DFT results

- AuInS2 [P42/m], +0.5% biaxial strain in the (001) plane: CHGNet 0.3.0 (machine-learned potential) atomic volume 30.7 Å3/atom
- monoclinic BaV₂O₅ [C2/m]: PBEsol (remark: doubtful) atomic volume 11.7 Å3/atom
- tetragonal Ni₄Au₃ [I4/mmm], spin polarisation off: PBEsol atomic volume 13.2 Å3/atom
- tetragonal Ti₈Mn₃Ag [P4/mmm]: WC atomic volume 14.8 Å3/atom
- cubic Cs₂KTiF₆ [Fm3̄m], -1.5% (111) biaxial strain: r²SCAN atomic volume 18.6 Å3/atom [observed: unstrained Cs2KTiF6 (Fm-3m): volume 18.93 Å³/atom (diffraction)]
- rhombohedral Lu₄Sb₂BiAs [R3̄m], R3̄m ordered phase, 20% dissimilar pairs: PET-OMAD-S (machine-learned potential) (remark: doubtful: it relaxed to a cell whose proportions differ from the given one's by over 8%) atomic volume 26.6 Å3/atom
- hexagonal Ag₂PbSnO₄ [P6̄m2]: PBEsol atomic volume 16.4 Å3/atom
- tetragonal Nb₂Co₃Al [P4/mmm]: MACE-MPA-0 (machine-learned potential) atomic volume 13.5 Å3/atom
- tetragonal MnBeZn₂S₄ [I4̄2m]: PET-OMat-S (machine-learned potential) atomic volume 18.9 Å3/atom
- orthorhombic NiCuAl₂ [Imm2]: EAM (force field) (remark: doubtful: it relaxed to a cell whose proportions differ from the given one's by over 8%) atomic volume 14.1 Å3/atom
- trigonal Pd₂AuAgSn₄ [P3̄m1], ε_[0001] = +1%, uniaxial: PET-OMat-S (machine-learned potential) atomic volume 22.4 Å3/atom
- monoclinic GdO₂ [C2/m]: PBEsol atomic volume 13.2 Å3/atom
- rhombohedral Ag₃AuSe₂ [R32]: r²SCAN atomic volume 22.3 Å3/atom [observed: Ag3AuSe2 (I4132): volume 20.62 Å³/atom (diffraction)]
- tetragonal Mg₅Ru₄In [P4/mmm]: PET-OMat-S (machine-learned potential) atomic volume 16.9 Å3/atom
- hexagonal PuRu₃B₂ [P6/mmm]: AM05 atomic volume 12.6 Å3/atom
- tetragonal Li₂MoTe₄ [I4̄2m], pressurized to 4 GPa: rev-vdW-DF2 atomic volume 26.6 Å3/atom
- monoclinic Sr₃MoO₆ [P2₁/c], pressurized to 8 GPa: r²SCAN atomic volume 13.9 Å3/atom
- cubic Cu₄GeSb₃ [Pm3̄m]: HSE06 atomic volume 18.9 Å3/atom
- Tl3GaAlSb5 [Imm2]: r²SCAN atomic volume 33.9 Å3/atom
- monoclinic Cd₃ZnTe₂Se₂ [Pm], P1 ordered phase, 58% dissimilar pairs: Stillinger-Weber (force field) atomic volume 29.3 Å3/atom
- monoclinic PbCd₃S₄ [Pm], +1.5% (001) biaxial strain: PBEsol atomic volume 26.7 Å3/atom
- PdIn2Br4Cl2 [I4/mmm], -0.5% uniaxial strain along [001]: LDA atomic volume 25.1 Å3/atom
- In5BP4Sb2 [Cm]: MACE-MPA-0 (machine-learned potential) atomic volume 26.6 Å3/atom
- orthorhombic CaIrPb₂ [Cmcm], +1% (001) biaxial strain: HSE06 atomic volume 24.3 Å3/atom